DFT results

| Formula | Symmetry | Case | Theory | Compression modulus [GPa] | observed |
|---|---|---|---|---|---|
| hexagonal In2TeSe | P63mc | - | r2SCAN+D3(BJ) | 24 | - |
| In2GaNSb2 | P3m1 | - | PET-OMat-S (machine-learned potential) | 46 | - |
| orthorhombic PtCo2Fe3 | Cmmm | - | PET-OMat-S (machine-learned potential) | 173 | - |
| LiNbS2 | P-6m2 | - | SevenNet-0 (machine-learned potential) | 63 | - |
| tetragonal CaCu2SiTe4 | I-42m | - | PET-OMAD-S (machine-learned potential) | 45 | - |
| Cr3Si | Pm-3n | - | DFT-PBE | 246 | - |
| cubic gallium arsenide | - | - | PET-OMat-S (machine-learned potential) | 59 | bulk modulus = 76.9 GPa |
| cubic Ta (tantalum) | Im-3m | - | DFT-PBE | 194 | bulk modulus = 194 GPa (bcc, ultrasonic measurement) |
| trigonal InScAlN3 | P3m1 | - | DFT-PBE | 197 | - |
| rhombohedral CuRu | R-3m | - | PET-OMAD-S (machine-learned potential) | 225 | - |
| tetragonal AlGa2ScN4 | P-42m | - | MACE-MPA-0+D3(BJ) (machine-learned potential) | 169 | - |
| rhombohedral As4S3Te3 | R3m | - | PBE+D3(BJ) | 45 | - |
| tetragonal HfPbBa2O6 | P4/mmm | - | SevenNet-0 (machine-learned potential) | 122 | - |
| tetragonal NbSiP | P4/nmm | in the NbSiAs lattice | PET-OMat-S (machine-learned potential) | 126 | - |
| Zn6S5Se | P-4m2 | - | Stillinger-Weber (force field) | 80 | - |
| hexagonal MoTaN2 | P-6m2 | - | PET-OMat-S (machine-learned potential) | 353 | - |